DFT results

Nb6MoMn (Fmmm) / MACE-MPA-0 (machine-learned potential) / volume 17.0 Å³/atom
SrTeF6 (C2/m) / GGA-PBEsol / calculated smallest direct gap 4.376 eV
Ba2HfFeO6 (Fm-3m) / CHGNet 0.3.0 (machine-learned potential) / longitudinal speed of sound in a polycrystal 5.130 km/s / transverse speed of sound in a polycrystal 2.705 km/s / elastic Debye temperature 372.8 K
CoNi5 (P4/mmm), +0.5% biaxial strain in the (001) plane / GGA-PBEsol / density of states within about 0.2 eV of the Fermi level 1.386 states/eV per atom / spin polarisation near the Fermi level -75.87 % / largest spin moment on one atom 1.714 μB / energy relative to the unstrained cell 0.540 meV/atom / mean in-plane stress, positive in tension 1.536 GPa
hexagonal close-packed Ru, ε_[11-20] = -1.5%, uniaxial / HSE06 / density of states within about 0.2 eV of the Fermi level 0.591 states/eV per atom / mean Fermi velocity 9.138 10⁵ m/s
URh2Si2 (I4/mmm), +3.6% biaxial strain parallel to (110) / SevenNet-l3i5 (machine-learned potential) / volume 17.1 Å³/atom; vs measured: unstrained URh2Si2 (I4/mmm): volume = 16.10 Å³/atom (diffraction)
Ti2Mo2Ru (I4/mmm), ε_[100] = -1.2%, uniaxial / MACE-MPA-0 (machine-learned potential) / volume 15.4 Å³/atom
SrSn2Se3 (Immm), +2.4% uniaxial strain along [010], other dimensions held / HSE06 / calculated band gap 1.02 eV